Within HSE, GaAl4N5 (I4/m) (+1.5% uniaxial strain along [001], other dimensions held) is found to have a calculated Eg^dir of 5.082 eV. Within r²SCAN, Mg₆SO₃Se₂ (P1) (at 3 GPa) is found to have an a-axis lattice constant of 5.420 Å, a cell length b of 5.507 Å, a lattice parameter c of 6.818 Å, a mass per unit volume of 3.448 g/cm3, an average nearest-neighbor distance ⟨dNN⟩ of 2.111 Å and a longest S–neighbour distance in the first coordination sphere of 2.491 Å. TaWTi2C4 (Pmm2) was studied in HSE, where its density of states N(E) averaged over approximately EF ± 0.2 eV equals 0.451 states/eV per atom. Within MN12-SX, FeAs2 (Pnnm) is found to have a calculated Eg^dir of 1.904 eV. Within r²SCAN, Ta₂CrMn₂Co (C2/m) is found to have a density of states N(E) averaged over approximately EF ± 0.2 eV of 1.203 states/eV per atom. Within r²SCAN, LaRh₂Si₂N (I4/mmm) is found to have a cell volume per atom of 16 Å³/atom. Fe₄AlGe₃ (Im3̄m) was studied in HSE, where its calculated E_gap equals 0.0 eV. Within PET-OMat-S (machine-learned potential), InAl₄N₂Sb₃ (R3m) is found to have a minimum optical phonon frequency ω_min at the Γ point (imaginary modes negative) of 31.78 cm⁻¹. Within r²SCAN, W₃Mn (Cmmm) is found to have a minimum optical phonon frequency ω_min at the Γ point (imaginary modes negative) of 86.62 cm⁻¹. Sc₃AlC (Cmmm) (on the lattice of Sc3AlO) was studied in r²SCAN, where its average nearest-neighbor distance ⟨dNN⟩ equals 2.358 Å and its mean distance between the carbon site and the 6 closest atoms equals 2.197 Å. LaZnGa (P63/mmc) was studied in GGA-PBEsol, where its minimum optical phonon frequency ω_min at the Γ point (imaginary modes negative) equals -121.7 cm⁻¹. Within PET-OMat-S (machine-learned potential), TiPtCu4 (F-43m) is found to have a longitudinal wave velocity of the polycrystalline aggregate of 4.771 km s⁻¹, an aggregate shear-wave velocity VS of 2.410 km s⁻¹ and a θD^el of 342.3 K. Within DFT-LDA, Cu₃Ni (Pm3̄m) is found to have a calculated E_gap of 0.0 eV. Measurements on Cu0.75Ni0.25 (alloy, Fm-3m) find a band gap of 0 eV (metallic, no gap). Within MACE-MPA-0 (machine-learned potential), ScMnRhPt (F-43m) is found to have a bulk elastic modulus of 159 GPa. FeIr₅ (Cmmm) (+1.2% uniaxial strain along [100]) was studied in DFT-LDA, where its magnetic moment equals 0.0 μ_B/atom. Within SCAN+rVV10, Fr₂CsBiH₂F₄ (I4/mmm) is found to have a cell volume per atom of 25 Å³/atom. cadmium oxide (I4/m) was studied in PET-OMat-S (machine-learned potential) (remark: without LO-TO splitting), where its highest Γ-point phonon frequency equals 511 cm⁻¹. Experiment gives CdO (rocksalt, Fm-3m) a highest zone-centre phonon of 262 cm⁻¹ (infrared measurements). TiTaMnIr (F4̄3m) was studied in TPSS, where its density of states N(E) averaged over approximately EF ± 0.2 eV equals 1.052 states/eV per atom, its average Fermi velocity equals 2.745 10⁵ m/s and its maximum spin magnetic moment on a single atom equals 0.008 μB. Within PBEsol+DMFT, TiZr₂Mo (Fm3̄m) is found to have a largest local d moment surviving at long times in the paramagnet of 0.593 μB, a highest instantaneous on-site magnetic moment of the d electrons of 1.793 μB and a quasiparticle mass renormalisation of 1.247. Within SCAN, MgCaO2 (Pmmn) (remark: doubtful: it includes the strain energy of another functional's geometry) is found to have an E_form of -3.1 eV/atom. Within PET-OMat-S (machine-learned potential), V₃Cu (Cmmm) (remark: without LO-TO splitting) is found to have a highest Γ-point phonon frequency of 266 cm⁻¹. Within r²SCAN, KNO2 (Cm) is found to have a cell volume per atom of 18 Å³/atom. In experiments on KNO2 (Cm), the volume is 18.41 Å³/atom (diffraction). ordered Zr₀.₅Hf₀.₅S₁.₅Te₀.₅ (P3m1) (-0.5% biaxial strain in the (0001) plane) was studied in DFT-LDA, where its density of states N(E) averaged over approximately EF ± 0.2 eV equals 0.277 states/eV per atom, its strain energy equals 0.590 meV per atom and its average in-plane stress (tensile positive) equals -0.727 GPa. cobalt distannide (Fm3̄m) (-1% biaxial strain in the (001) plane) was studied in r²SCAN, where its calculated E_gap equals 0.0 eV.